Q: What does PET-OMAD-S (machine-learned potential) give for TiRuAgAl [F4̄3m]?
A: The formation energy per atom is -0.35 eV/atom.

Q: What does PBE give for Au₂CuSn₃ [R3̄c] (remark: doubtful: it includes the strain energy of another functional's geometry)?
A: The formation energy per atom is -0.02 eV/atom.

Q: What does PBEsol give for Ta₃NbC₂N₂ [I4/mmm]?
A: The formation energy per atom is -0.88 eV/atom.

Measurements on PtAs2 (Pa-3) find a formation enthalpy of -176 kJ/mol, or -0.607 eV per atom (give or take 0.051, at 298 K, from decomposition pressures by torsion effusion).
Task: estimate the PBE result for pyrite-type PtAs₂.
Answer: formation energy per atom -0.49 eV/atom